Computed values

InGaNAs [P3m1] by DFT-PBE => lattice constant a 3.714 Å, lattice constant c 6.613 Å, density 5.750 g/cm³, mean distance to the nearest neighbour 2.277 Å, shortest distance between two atoms 2.187 Å
Al2PSb [P3m1], S substituting for P, 1 in 9 by DFT-PBEsol => lattice constant a 4.121 Å, lattice constant c 6.709 Å, mean distance from the doped site to its 4 nearest neighbours 2.506 Å, change in volume per atom 0.327 %
ordered In<sub>0.5</sub>Ga<sub>0.5</sub>AlO<sub>3</sub> [R3, no. 146] by DFT (r2SCAN) => lattice constant a 4.997 Å, lattice constant c 13.56 Å
ferroelectric lithium metatantalate [R3c, no. 161], N incorporated on the O sublattice (N<sub>O</sub>), 16.7% N doping by DFT-PBEsol => lattice constant a 5.182 Å, lattice constant c 13.90 Å, mean distance from the doped site to its 4 nearest neighbours 2.148 Å, change in volume per atom 2.388 %
Ti4Si3Ge [P2/m] by DFT-PBEsol => lattice constant a 4.281 Å, lattice constant b 3.614 Å, lattice constant c 7.539 Å
PdNiSi<sub>2</sub> [Pmc2<sub>1</sub>, no. 26], Li incorporated on the Pd sublattice (Li<sub>Pd</sub>), 25% Li doping by DFT-PBEsol => lattice constant a 3.356 Å, lattice constant b 5.880 Å, lattice constant c 5.308 Å, mean distance from the doped site to its 10 nearest neighbours 2.593 Å, change in volume per atom -0.613 %
ordered W<sub>0.5</sub>Mo<sub>0.5</sub>SeTe [P3m1, no. 156], Br incorporated on the Se sublattice (Br<sub>Se</sub>) (next to 3 W), 1 out of 8 by PBE+D3(BJ) => lattice constant a 3.380 Å, lattice constant c 13.23 Å, mean distance from the doped site to its 3 nearest neighbours 2.620 Å, change in volume per atom -0.211 %
ordered W<sub>0.5</sub>Mo<sub>0.5</sub>Se<sub>0.5</sub>Te<sub>1.5</sub> [P3m1, no. 156], Sb incorporated on the Se sublattice (Sb<sub>Se</sub>), 1 out of 4 by rev-vdW-DF2 => lattice constant a 3.502 Å, lattice constant c 13.66 Å, mean distance from the doped site to its 3 nearest neighbours 2.742 Å, change in volume per atom 0.406 %
MnFeTi2O6 [R3], Co substituting for Mn, 1 in 4 by DFT-PBEsol => lattice constant a 4.999 Å, lattice constant c 13.88 Å, mean distance from the doped site to its 6 nearest neighbours 2.048 Å, change in volume per atom -1.047 %
CuAlTe2 [R-3m] by DFT-PBEsol => lattice constant a 3.955 Å, lattice constant c 19.25 Å
CuZr2Sb3 [P-4m2] by DFT-PBEsol => lattice constant a 3.877 Å, lattice constant c 8.555 Å [measured: a = 3.94 Å (powder X-ray diffraction)]
LiYCu4 [F-43m] by DFT-PBEsol => lattice constant a 7.049 Å
Al<sub>7</sub>As<sub>4</sub>Sb<sub>3</sub> [R3m, no. 160] by DFT-PBEsol => lattice constant a 4.164 Å, lattice constant c 71.54 Å
ordered In<sub>0.5</sub>Al<sub>0.5</sub>N [P3m1, no. 156] by DFT-PBEsol => lattice constant a 3.308 Å, lattice constant c 5.455 Å, density 5.457 g/cm³, mean distance to the nearest neighbour 1.955 Å, mean distance from Al to its 4 nearest neighbours 1.956 Å
Si3C2Ge [P21], N substituting for C (site 1 of 2), 1 in 8 by DFT-PBE => lattice constant a 3.288 Å, lattice constant b 5.555 Å, lattice constant c 8.957 Å, mean distance from the doped site to its 4 nearest neighbours 1.942 Å, change in volume per atom 0.196 %
Sn<sub>2</sub>PbTe<sub>3</sub> [C2/m, no. 12] by DFT (r2SCAN) => lattice constant a 7.864 Å, lattice constant b 4.543 Å, lattice constant c 11.14 Å, density 6.903 g/cm³, mean distance to the nearest neighbour 3.201 Å, mean distance from Pb to its 6 nearest neighbours 3.259 Å
Zr3Si3N8 [R3], B substituting for Si, 1 in 6 by DFT-PBE => lattice constant a 9.241 Å, lattice constant c 6.526 Å, mean distance from the doped site to its 4 nearest neighbours 1.728 Å, change in volume per atom -1.220 %
anatase titanium(IV) oxide, Ga incorporated on the Ti sublattice (Ga<sub>Ti</sub>), 1 out of 10 by DFT-PBEsol => lattice constant a 3.779 Å, lattice constant c 9.547 Å, mean distance from the doped site to its 6 nearest neighbours 1.970 Å, change in volume per atom 0.114 %
rock-salt HfN [Fm-3m], F substituting for N, 1 in 16 by DFT (r2SCAN) => lattice constant a 4.532 Å, mean distance from the doped site to its 6 nearest neighbours 2.458 Å, change in volume per atom 1.343 %
ordered W<sub>0.25</sub>Mo<sub>0.75</sub>S<sub>2</sub> [P-6m2, no. 187] by PBE+D3(BJ) => lattice constant a 3.150 Å, lattice constant c 24.17 Å
hP12-tungsten diboride [P6<sub>3</sub>/mmc, no. 194], P incorporated on the B sublattice (P<sub>B</sub>) (site 3 of 3), 1 out of 32 by DFT (r2SCAN) => lattice constant a 3.031 Å, lattice constant c 14.05 Å, mean distance from the doped site to its 3 nearest neighbours 1.863 Å, change in volume per atom 1.818 %
osbornite (titanium(III) nitride) by DFT-PBEsol => lattice constant a 4.204 Å, density 5.532 g/cm³, mean distance to the nearest neighbour 2.102 Å, shortest distance between two atoms 2.102 Å [measured: a = 4.24 Å, density = 5.4 g/cm³ (cubic (fcc))]
ordered Mg<sub>0.5</sub>Hg<sub>0.5</sub>S [R3m, no. 160], As incorporated on the S sublattice (As<sub>S</sub>) (next to 1 Hg and 3 Mg), 1 out of 14 by DFT-PBE => lattice constant a 4.156 Å, lattice constant c 20.21 Å, mean distance from the doped site to its 4 nearest neighbours 2.593 Å, change in volume per atom 1.111 %
PbSiC<sub>2</sub> [P3m1, no. 156] by DFT (r2SCAN) => lattice constant a 3.395 Å, lattice constant c 16.97 Å
YSc<sub>2</sub>N<sub>3</sub> [C2/m, no. 12], Ba incorporated on the Y sublattice (Ba<sub>Y</sub>), 1 out of 5 by DFT-PBEsol => lattice constant a 5.688 Å, lattice constant b 9.997 Å, lattice constant c 3.288 Å, mean distance from the doped site to its 6 nearest neighbours 2.545 Å, change in volume per atom 3.700 %
ordered W<sub>0.75</sub>Mo<sub>0.25</sub>O<sub>3</sub> [P4mm, no. 99] by DFT-PBE => lattice constant a 5.348 Å, lattice constant c 8.046 Å
orthorhombic barium difluoride by DFT-PBEsol => lattice constant a 6.643 Å, lattice constant b 4.013 Å, lattice constant c 7.857 Å, density 5.559 g/cm³, mean distance to the nearest neighbour 2.606 Å, mean distance from F to its 3 nearest neighbours 2.653 Å [measured: density = 5.409 g/cm³ (orthorhombic)]
α-trisilicon tetranitride by DFT-PBE => lattice constant a 7.834 Å, lattice constant c 5.678 Å [measured: a = 7.74 Å (α)]
Mo<sub>3</sub>Ir [Pm-3n, no. 223], Au incorporated on the Ir sublattice (Au<sub>Ir</sub>), 1 out of 8 by DFT-PBEsol => lattice constant a 4.949 Å, mean distance from the doped site to its 12 nearest neighbours 2.791 Å, change in volume per atom 0.432 %
VMoN<sub>2</sub> [P-3m1, no. 164] by DFT (r2SCAN) => lattice constant a 2.805 Å, lattice constant c 5.469 Å, density 7.795 g/cm³, mean distance to the nearest neighbour 2.091 Å, shortest distance between two atoms 2.061 Å
CoNiCu [P3m1], Mn substituting for Cu, 25% Mn by DFT-PBEsol => lattice constant a 2.479 Å, lattice constant c 6.082 Å, mean distance from the doped site to its 12 nearest neighbours 2.495 Å, change in volume per atom 0.987 %
ZnSiSb2 [P3m1], Ga substituting for Si, 11.1% Ga by DFT-PBE => lattice constant a 4.309 Å, lattice constant c 7.129 Å, mean distance from the doped site to its 4 nearest neighbours 2.738 Å, change in volume per atom 0.103 %